DFT results

| compound | space group | system | theory | remark | mean atomic volume [A^3/atom] | expt. |
|---|---|---|---|---|---|---|
| CaSi2 | P4132 | - | revTPSS | - | 21 | CaSi2 (P-3m1): volume 22.25 Å³/atom (diffraction) |
| MgGeO3 | R32 | -1.6% biaxial strain in the (11-20) plane | DFT-PBE | - | 10 | unstrained MgGeO3 (C2/c): volume 10.88 Å³/atom (293 K, diffraction) |
| SnSi₂O₆ | C222 | under an applied pressure of 2.5 GPa | DFT (r2SCAN) | - | 16 | - |
| cubic SrTaO₃ | - | - | DFT-PBEsol | - | 13 | - |
| Sc₂MnS₄ | Fd3̄m | [001] axis strained uniaxially by -0.8% | SevenNet-0 (machine-learned potential) | - | 21 | unstrained Sc2MnS4 (Fd-3m): volume 21.30 Å³/atom (diffraction) |
| cubic SrF₂ | Fm3̄m | - | SCAN | - | 16 | volume 15.54 Å³/atom (diffraction) |
| Cd3S2Se | P3m1 | - | PET-OMat-S (machine-learned potential) | - | 27 | - |
| hexagonal WSi2 | P6422 | - | DFT-PBE | - | 14 | WSi2 (I4/mmm): volume 13.48 Å³/atom (diffraction) |
| Pb2SnTiO6 | P4/mmm | at 6 GPa | DFT-PBEsol | - | 12 | - |
| CdCoO2 | Pmc21 | spins alternating (100) planes | DFT-PBEsol | - | 13 | - |
| Ce3Tl | Pm-3m | +1% biaxial strain in the (001) plane | DFT (r2SCAN) | doubtful | 30 | - |
| GeSi₂ | P3̄m1 | +3.6% biaxial strain parallel to (0001) | Tersoff (force field) | - | 22 | - |
| AgTaO3 | R-3c | -0.75% uniaxial strain along [0001] | PET-MAD-S 1.6 (machine-learned potential) | - | 12 | unstrained AgTaO3 (R3c): volume 12.10 Å³/atom (diffraction) |
| RuCo | P3m1 | +2% biaxial strain parallel to (0001) | MACE-MPA-0 (machine-learned potential) | - | 13 | - |
| NaSH | P2₁/m | - | PET-OMAD-S+D3(BJ) (machine-learned potential) | - | 15 | - |
| Cs₂SnGeCl₆ | P4/mmm | - | DFT-PBEsol | - | 31 | - |